Computed values

According to PET-OMat-S (machine-learned potential), ZnPdTi2 [I4/mmm, tetragonal] has a formation energy of -0.3 eV per atom.

According to LDA, HgMgS2 [P3m1, trigonal] has a theoretical band gap of 0.8 eV.

According to HSE06, NiSi2 [Fm-3m] (+2% uniaxial strain along [110]) has a theoretical band gap of 0.0 eV.

According to EAM (force field), NiAu7 [Fm-3m] has a volume of 16 Å³ per atom.

At the GGA-PBEsol level, KRbBr2F2 [Cmcm, orthorhombic] (ε_biax = -1.5% in the (100) plane) shows a volume of 24 Å³ per atom.

According to HISS, PtMg2Si [P63/mmc, hexagonal] (same cell size and shape as Mg2PtAl) has a density of states within about 0.2 eV of the Fermi level of 0.158 states/eV per atom.

At the r²SCAN+SOC level, ZnCd2Se2Te [I-4m2, tetragonal] shows a volume of 29 Å³ per atom.

According to AM05, ZnCd4S2Se3 [Imm2] (remark: doubtful: it includes the strain energy of another functional's geometry) has a formation energy of -0.6 eV per atom.

At the r²SCAN level, AlNaSe2 [I-42d, tetragonal] shows a volume of 26 Å³ per atom. Experiment gives AlNaSe2 (C2/c) a volume of 24.88 Å³/atom (diffraction).

According to rVV10, Ag2LaPtGa [I4mm] has a formation energy of -0.6 eV per atom.

According to r²SCAN+rVV10, Rh2Cr [Immm, orthorhombic] (same cell size and shape as MoRh2) (remark: doubtful) has a density of states within about 0.2 eV of the Fermi level of 1.013 states/eV per atom, a mean Fermi velocity of 3.699 10⁵ m/s, a spin polarisation near the Fermi level of 21.43 % and a largest spin moment on one atom of 3.115 μB.

At the GGA-PBEsol level, SrSn2 [I41/amd] shows an elastic constant C33 of 77.72 GPa, an elastic constant C44 of 5.98 GPa, a Drude plasma energy (mean over directions) of 3.970 eV, a Drude plasma energy (in the basal plane) of 3.747 eV, a Drude plasma energy (along c) of 4.383 eV and a resistivity times mean free path, ρλ (mean over directions) of 21.44 10⁻¹⁶ Ω m².

According to rVV10, γ-InSe [R3m] (+3.38% shear strain between [1-100] and [11-20]) (remark: doubtful: the gap is so narrow that the bands may be crossed or inverted) has a theoretical smallest direct gap of 0.075 eV. Experimentally, unstrained InSe (rhombohedral, R3m) has a smallest direct gap of 1.35 eV.

At the GGA-PBEsol level, MgGa2SnAs4 [I-42m] shows a formation energy of -0.3 eV per atom.

According to r²SCAN, ZnBeSeTe [Pmm2, orthorhombic] (uniaxial strain ∥ [001]: +3.6%, transverse dimensions constant) has an energy relative to the unstrained cell of 8.487 meV/atom and a uniaxial stress, positive in tension of 3.328 GPa.

At the MS-PBEl level, Co2ZrAs2 [I4/mmm, tetragonal] (remark: doubtful: it includes the strain energy of another functional's geometry) shows a formation energy of -0.6 eV per atom.